First-principles data

Q: What does mBEEF give for Fe₂LiSi (Fm3̄m)?
A: The energy of formation is -0.04 eV/atom.

Task: estimate the optPBE-vdW result for BiSF (P6₃mc).
Answer: energy of formation -1.39 eV/atom

Q: What does HSE06 give for Zn2SiO4 (I-42d)?
A: The volume is 11.4 Å³/atom.
As measured, Zn2SiO4 (R-3) has a volume of 12.52 Å³/atom (diffraction).

Task: estimate the r2SCAN result for WMo₂Nb (Ama2).
Answer: density of states within about 0.4 eV of the Fermi level 0.689 states/eV per atom, highest zone-centre vibration of the computed cell 284.3 cm⁻¹ and energy of mixing from Nb3W and Mo3W in the Pm-3n structure -29.54 meV/atom

Task: estimate the PBEsol result for Cd₂Si₂P₃Sb (C2).
Answer: volume 22.8 Å³/atom

Q: What does LDA give for Ag₂SrS₂ (P3̄m1)?
A: The hole mass (harmonic mean over directions) is 0.297 m_e, the shear modulus (Hill average) is 26.93 GPa, the Young's modulus (Hill average) is 72.09 GPa, the elastic constant C11 is 120.7 GPa and the elastic constant C12 is 55.12 GPa.

Task: estimate the r2SCAN result for Cd₂ZnMgSe₄ (Cm).
Answer: mean distance from Se to its 4 nearest neighbours 2.586 Å

Q: What does HSE06+D3 give for InSiS₃ (P3̄1m) (+1% biaxial strain in the (0001) plane, other dimensions held)?
A: The calculated smallest direct gap is 2.933 eV, the energy relative to the unstrained cell is 2.099 meV/atom and the mean in-plane stress, positive in tension is 1.566 GPa.

Q: What does r²SCAN+SOC give for Pb₂O₃ (P2₁/c) (at 4 GPa)?
A: The calculated band gap is 1.43 eV.

Task: estimate the PBEsol result for ordered CdS₀.₈Se₀.₂ (Cm).
Answer: transverse speed of sound in a polycrystal 1.844 km/s and elastic Debye temperature 210.7 K

Task: estimate the PBEsol result for KGaGeS4 (I-4) (on the lattice of KGaSnS4).
Answer: static permittivity 8.4

Task: estimate the HSE06 result for Ru₂Nb₂CN (Imm2).
Answer: density of states within about 0.2 eV of the Fermi level 0.630 states/eV per atom

Q: What does SCAN give for Sr2GaGe (Amm2)?
A: The volume is 29.7 Å³/atom.

Task: estimate the PBEsol result for ordered Mg₀.₇₅Cd₀.₂₅S (R3̄m) (remark: without LO-TO splitting).
Answer: top optical phonon 374 cm-1

Q: What does HSE06+BSE give for AlLuY₂O₆ (R3̄) (+2% biaxial strain in the (10-10) plane, other dimensions held)?
A: The refractive index at 589 nm with excitons is 2.077.

Q: What does PBEsol+DMFT give for Zn₃Co₄Fe (P4/mmm)?
A: The largest lasting moment of a d shell in the paramagnet is 2.367 μB and the largest instantaneous moment of a d shell is 2.642 μB.